With DFT (LDA), we obtain for TaNb3P4 (C2) (remark: doubtful: it includes the strain energy of another functional's geometry) a formation enthalpy of -1.11 eV/atom.

With rev-vdW-DF2, we obtain for ReMo3S4Te4 (Pm) a formation enthalpy of -0.44 eV/atom.

With PBE+D3(BJ), we obtain for the niobium tungsten tin selenide NbWSn2Se8 (P3m1) (pressurized to 6 GPa) a cell parameter a of 3.468 Å, a cell parameter along the c axis of 23.48 Å, a volumetric mass density of 7.778 g/cc, a mean NN distance of 2.627 Å and an average Sn-site bond length (6 nearest neighbors) of 2.692 Å.

Calculations on a sheet of SrO with DFT-r2SCAN yield a mean NN distance of 2.471 Å, a z_max − z_min of the atomic positions of 2.574 Å, a cell parameter a of 3.567 Å and an average Sr-site bond length (4 nearest neighbors) of 2.511 Å.

With DFT-PBEsol, we obtain for NiAuSn8 intermetallic (C222) an atomic volume of 23.5 Å³ per atom.

With DFT-r2SCAN, we obtain for the cobalt hafnium oxide CoHfO3 (R-3) (remark: doubtful: it includes the strain energy of another functional's geometry) a formation enthalpy of -2.62 eV/atom.

Calculations on ThO2 (Fm-3m) with DFT-PBEsol yield an electron effective mass of 1.45 m_0.

With optB88-vdW, we obtain for NbW intermetallic (Cmmm) (+1.5% [010] uniaxial strain, lateral dimensions fixed) a lowest optical phonon frequency at Γ (imaginary shown as negative) of 162.7 cm⁻¹.

With EAM (force field), we obtain for Ti2Ni2Cu2Al9 intermetallic (P3m1) (remark: without LO-TO splitting) a highest Γ-point phonon frequency of 306 cm⁻¹.

With r2SCAN+D3(BJ), we obtain for Al3B5N8 (Amm2) (at 2 GPa) (remark: doubtful) a harmonic mean of the directional hole effective masses of 1.088 m_0.

With DFT-PBE, we obtain for the titanium molybdenum carbide Ti2Mo2C3 (R3m) ((0001) biaxial strain, ε = +2%) an atomic volume of 11.8 Å³ per atom.

Calculations on Zr3Ge3N8 (C2) ((100) biaxial strain, ε = +1%) with DFT-r2SCAN yield a harmonic mean of the directional hole effective masses of 1.044 m_0, a strain energy per atom of 1.247 meV per atom and a mean in-plane stress σ_∥ (positive = tensile) of 1.639 GPa.

With DFT-PBE, we obtain for the lutetium gallium oxide LuGaO3 (P63/mmc) (-2.4% biaxial strain in (11-20), no Poisson relaxation) a mean NN distance of 1.966 Å, a shortest Lu–neighbor distance in the first coordination shell of 2.188 Å and a longest Lu–neighbour distance in the first coordination sphere of 2.202 Å.

With PET-OMat-S (machine-learned potential), we obtain for orthorhombic PtSi (Pnma) an atomic volume of 15.3 Å³ per atom. In the lab, PtSi (Pnma) shows a volume of 14.95 Å³/atom (diffraction).

Calculations on Na2Be2AsSb (P-6m2) with DFT-PBEsol yield an atomic volume of 20.7 Å³ per atom.

Calculations on L10 NiCu (+2% axial strain in the [100] direction) with DFT-PBEsol yield a lowest optical phonon frequency at Γ (imaginary shown as negative) of 204.3 cm⁻¹.

Calculations on the tungsten niobium carbide WNbC2 (R-3m) (lattice parameters set to CrNbC2 values) with DFT-PBE yield a DOS within ~0.2 eV of E_F of 0.401 states/eV per atom and an average band velocity magnitude at E_F of 7.195 10⁵ m/s.

With DFT-PBE, we obtain for CuGaSe2 (P63/mmc) (+3% biaxial strain in the (0001) plane, other dimensions held) (remark: doubtful) a DOS within ~0.2 eV of E_F of 0.038 states/eV per atom.

With DFT (LDA), we obtain for Zn3K2N2Te (P6/mmm) an atomic volume of 24.0 Å³ per atom.

With rev-vdW-DF2, we obtain for InB7N8 (Amm2) (pressurized to 4 GPa) an atomic volume of 9.2 Å³ per atom.

Calculations on TiRuO4 (P21/c) (+1% biaxial strain in the (010) plane) with DFT (LDA) yield a net magnetic moment μ of 0.00 μB per atom.

With PET-OMat-S (machine-learned potential), we obtain for ordered InAs0.625Sb0.375 (Pmm2) (ordered, space group Pmm2, 54% unlike pairs) a formation enthalpy of -0.17 eV/atom.

Calculations on the platinum germanide PtGe2 (Pnnm) with DFT-PBE yield an atomic volume of 18.2 Å³ per atom. Experimentally, it has a volume of 17.39 Å³/atom (diffraction).

With DFT-PBEsol, we obtain for a nanosheet of niobium selenide NbSe2 (under an in-plane biaxial strain of +1%) (remark: without LO-TO splitting) a highest Γ-point phonon frequency of 288 cm⁻¹.

Calculations on ZnGeN2 (R3m) with PET-MAD-S 1.6 (machine-learned potential) yield an elastic tensor component C44 of 78.35 GPa.

Calculations on the gallium scandium oxide GaScO3 (R3m) with DFT-PBE yield a computed band-gap energy of 1.93 eV.

Calculations on the scandium tantalum oxide ScTaO4 (C2/c) with DFT-PBE yield a relative total energy (P-4m2 phase taken as zero) of -92.78 meV per atom.

Calculations on the molybdenum vanadium sulfide MoVS4 (P-6m2) (-2% axial strain in the [1-100] direction) with rev-vdW-DF2 yield a DOS within ~0.2 eV of E_F of 0.355 states/eV per atom, a spin polarization ratio near the Fermi energy of -27.26 %, a maximum site-projected spin moment of 0.612 μ_B, a strain energy per atom of 4.298 meV per atom and a uniaxial tensile stress (negative in compression) of -3.843 GPa.

Calculations on rock salt YAs (Fm-3m) with revTPSS yield a DOS within ~0.2 eV of E_F of 0.110 states/eV per atom, a polycrystalline shear modulus in the Voigt-Reuss-Hill approximation of 54.64 GPa, an E_VRH of 133.3 GPa, an elastic tensor component C11 of 195.8 GPa, an elastic tensor component C12 of 21.16 GPa and an elastic tensor component C44 of 39.55 GPa.

With GW (G0W0@PBE), we obtain for GeSi5 (P3m1) (pressurized to 3 GPa) a computed direct band gap of 2.003 eV.

Calculations on the chromium manganese silver oxide Cr3Mn3Ag4O12 (F222) with DFT-r2SCAN yield a maximum site-projected spin moment of 4.170 μ_B.

With DFT-PBEsol, we obtain for Ta2Ru2NiCo3 intermetallic (C2/m) an average Ni-site bond length (12 nearest neighbors) of 2.615 Å.